First-principles data

rev-vdW-DF2 gives orthorhombic InB₇N₈ [Amm2] (4 GPa) a calculated bandgap energy of 0.97 eV. DFT (PBEsol) predicts that monoclinic W₂GeSi₃ [Pm] (+1.5% uniaxial strain parallel to [001]) has a calculated bandgap energy of 0.00 eV. r2SCAN meta-GGA predicts that tetragonal Sn₂SSe [P4/mmm] (in the Pb₂SSe lattice) has a calculated bandgap energy of 0.00 eV. DFT-LDA gives trigonal WSn₄S₁₀ [P3̄m1] a calculated bandgap energy of 0.00 eV. DFT (PBEsol) gives cubic perovskite SrCoO₃ [Pm3̄m] (+2% (111) biaxial strain, out-of-plane dimension fixed) a calculated bandgap energy of 0.00 eV. PBE0@PBE gives tetragonal CaSrHf₂O₆ [P4/mmm] a calculated bandgap energy of 6.29 eV. GFN1-xTB (tight binding) gives orthorhombic TaW₃S₈ [Pmm2] (+1% (010) biaxial strain) a calculated bandgap energy of 0.00 eV. DFT-LDA gives cubic CrSe₂ [Pa3̄] a calculated bandgap energy of 0.00 eV. In the lab, CrSe2 (1H (trigonal prismatic) monolayer, P63/mmc) shows a band gap of 0.75 eV (monolayer, film, nanostructure, scanning tunneling spectroscopy). LAK predicts that orthorhombic Ru₂CuNi [Pmmm] has a calculated bandgap energy of 0.00 eV. PBE+D3(BJ) predicts that trigonal Cd₄S₃Se [P3m1] has a calculated bandgap energy of 0.67 eV. HSE06@PBE predicts that a sheet of YInTe2Cl2 has a calculated bandgap energy of 2.68 eV. PBE+D3(BJ) gives HfSnS2Se2 [P2/m] (-0.5% biaxial strain in the (100) plane) a calculated bandgap energy of 0.00 eV. PBE+D3(BJ) predicts that monoclinic HfSSe [C2/m] (shear strain of +1.5% between the [010] and [001] directions) has a calculated bandgap energy of 0.37 eV. SCAN predicts that cubic MnPtAgPb [F4̄3m] has a calculated bandgap energy of 0.00 eV. PW91 predicts that tetragonal Cu₂CdSiSe₄ [I4̄] has a calculated bandgap energy of 0.47 eV. HSE06 hybrid DFT gives a sheet of InSbSeTe2 a calculated bandgap energy of 1.15 eV.